{"compound": "KZnAs", "space_group": "P63/mmc", "system": "+0.5% uniaxial strain along [0001]", "method": "DFT (PBEsol)", "a-axis length [Å]": 4.195, "c-axis length [Å]": 10.21, "ρ [g/cm³]": 3.827, "nearest-neighbor distance averaged over all atoms [Å]": 2.788, "minimum distance from As to its nearest neighbors [Å]": 2.422, "d_max from As to its first coordination shell [Å]": 2.422, "experiment": "unstrained KZnAs (P63/mmc): a = 4.23, c = 10.234 Å (diffraction)"}
{"compound": "TiMoN", "space_group": "I4̄m2", "method": "DFT (PBEsol)", "a-axis length [Å]": 4.202, "c-axis length [Å]": 7.947, "ρ [g/cm³]": 7.470, "nearest-neighbor distance averaged over all atoms [Å]": 2.060}
{"compound": "ZrNi₂Si₂", "space_group": "Fmmm", "method": "DFT (PBEsol)", "a-axis length [Å]": 5.278, "cell length b [Å]": 5.281, "c-axis length [Å]": 9.630, "ρ [g/cm³]": 6.552, "nearest-neighbor distance averaged over all atoms [Å]": 2.374, "mean bond length at the Zr site for 16-fold coordination [Å]": 2.964}
{"compound": "alpha-Mg₃Sb₂", "system": "pressure: 3 GPa", "method": "DFT (PBEsol)", "a-axis length [Å]": 4.471, "c-axis length [Å]": 7.034, "ρ [g/cm³]": 4.315, "nearest-neighbor distance averaged over all atoms [Å]": 2.828, "minimum distance from Mg to its nearest neighbors [Å]": 2.781, "d_max from Mg to its first coordination shell [Å]": 3.179, "experiment": "Mg3Sb2 (La2O3 type, P-3m1) at ambient pressure: a = 4.58, c = 7.24 Å; Mg3Sb2 (P-3m1) at ambient pressure: density 3.99 g/cm³"}
{"compound": "rutile SnO₂", "space_group": "P4₂/mnm", "method": "DFT (PBEsol)", "a-axis length [Å]": 4.773, "c-axis length [Å]": 3.217, "ρ [g/cm³]": 6.830, "nearest-neighbor distance averaged over all atoms [Å]": 2.067, "mean bond length at the Sn site for 6-fold coordination [Å]": 2.071, "experiment": "a = 4.73, c = 3.18 Å (cassiterite), density 7 g/cm³ (cassiterite, synthetic)"}
{"compound": "α-GeTe", "method": "DFT (r2SCAN)", "a-axis length [Å]": 4.187, "c-axis length [Å]": 11.01, "ρ [g/cm³]": 5.966, "nearest-neighbor distance averaged over all atoms [Å]": 2.816, "minimum distance from Ge to its nearest neighbors [Å]": 2.816, "d_max from Ge to its first coordination shell [Å]": 3.287, "experiment": "a = 4.163 Å (powder X-ray diffraction), density 6.2 g/cm³ (approximate)"}
{"compound": "NaAlSi", "space_group": "P4/nmm", "method": "DFT (PBEsol)", "a-axis length [Å]": 4.106, "c-axis length [Å]": 7.301, "ρ [g/cm³]": 2.106, "nearest-neighbor distance averaged over all atoms [Å]": 2.745, "experiment": "a = 4.122, c = 7.363 Å (anti-PbFCl type, tetragonal, XRD)"}
{"compound": "3C-SiC", "space_group": "F-43m", "system": "at 8 GPa", "method": "DFT (PBEsol)", "a-axis length [Å]": 4.307, "ρ [g/cm³]": 3.333, "nearest-neighbor distance averaged over all atoms [Å]": 1.865, "minimum distance from Si to its nearest neighbors [Å]": 1.865, "d_max from Si to its first coordination shell [Å]": 1.865, "volumetric change [%]": -3.320, "experiment": "SiC (3C, F-43m) at ambient pressure: a = 4.36 Å (298 K); SiC (β, cubic, F-43m) at ambient pressure: density 3.21 g/cm³ (theoretical)"}
{"compound": "fluorite-type LuH₂", "space_group": "Fm3̄m", "system": "pressure: 4 GPa", "method": "DFT (PBEsol)", "a-axis length [Å]": 4.896, "ρ [g/cm³]": 10.02, "nearest-neighbor distance averaged over all atoms [Å]": 2.120, "minimum distance from Lu to its nearest neighbors [Å]": 2.120, "d_max from Lu to its first coordination shell [Å]": 2.120, "volumetric change [%]": -3.715, "experiment": "LuH2 (fluorite type, Fm-3m) at ambient pressure: a = 5.033 Å; LuH2 (fluorite, Fm-3m) at ambient pressure: density 9.22 g/cm³"}
{"compound": "BaAlGeH", "space_group": "P3m1", "method": "DFT (PBEsol)", "a-axis length [Å]": 4.328, "c-axis length [Å]": 5.092, "ρ [g/cm³]": 4.785, "nearest-neighbor distance averaged over all atoms [Å]": 2.148, "mean bond length at the Ge site for 3-fold coordination [Å]": 2.535, "experiment": "a = 4.345, c = 5.216 Å (300 K, diffraction)"}
{"compound": "GaBAs₂", "space_group": "R3m", "method": "DFT (PBEsol)", "a-axis length [Å]": 3.681, "c-axis length [Å]": 18.40, "ρ [g/cm³]": 5.316, "nearest-neighbor distance averaged over all atoms [Å]": 2.174}
{"compound": "NaCl-type CsH", "method": "DFT (PBEsol)", "a-axis length [Å]": 6.259, "ρ [g/cm³]": 3.627, "nearest-neighbor distance averaged over all atoms [Å]": 3.130, "mean bond length at the H site for 6-fold coordination [Å]": 3.130, "experiment": "a = 6.38 Å (NaCl type (B1)), density 3.42 g/cm³ (cubic, 298 K)"}
{"compound": "graphite (C)", "space_group": "P63/mmc", "method": "rev-vdW-DF2", "a-axis length [Å]": 2.465, "c-axis length [Å]": 6.580, "ρ [g/cm³]": 2.304, "nearest-neighbor distance averaged over all atoms [Å]": 1.423, "minimum distance from C to its nearest neighbors [Å]": 1.423, "d_max from C to its first coordination shell [Å]": 1.423, "experiment": "a = 2.46, c = 6.708 Å (2H graphite), density 2.26 g/cm³ (graphite, 298 K)"}
{"compound": "cubic NbC", "method": "DFT (PBEsol)", "a-axis length [Å]": 4.450, "ρ [g/cm³]": 7.908, "nearest-neighbor distance averaged over all atoms [Å]": 2.225, "minimum distance from Nb to its nearest neighbors [Å]": 2.225, "d_max from Nb to its first coordination shell [Å]": 2.225, "experiment": "a = 4.47 Å (fcc, 298 K), density 7.82 g/cm³ (cubic, 298 K)"}
{"compound": "β′-CuZn", "system": "(111)-plane biaxial strain: +2%", "method": "DFT (PBEsol)", "a-axis length [Å]": 2.938, "ρ [g/cm³]": 8.446, "nearest-neighbor distance averaged over all atoms [Å]": 2.493, "minimum distance from Zn to its nearest neighbors [Å]": 2.493, "d_max from Zn to its first coordination shell [Å]": 2.562, "strain component in the direction normal to (111) [%]": -1.075, "experiment": "unstrained CuZn (CsCl type (B2), Pm-3m): a = 2.951 Å; unstrained CuZn (zhanghengite, Pm-3m): density 8.32 g/cm³ (calculated from X-ray cell)"}
{"compound": "rock-salt ZrN", "space_group": "Fm3̄m", "method": "DFT (PBEsol)", "a-axis length [Å]": 4.554, "ρ [g/cm³]": 7.399, "nearest-neighbor distance averaged over all atoms [Å]": 2.277, "mean bond length at the Zr site for 6-fold coordination [Å]": 2.277, "experiment": "a = 4.567 Å (NaCl type), density 7.1 g/cm³"}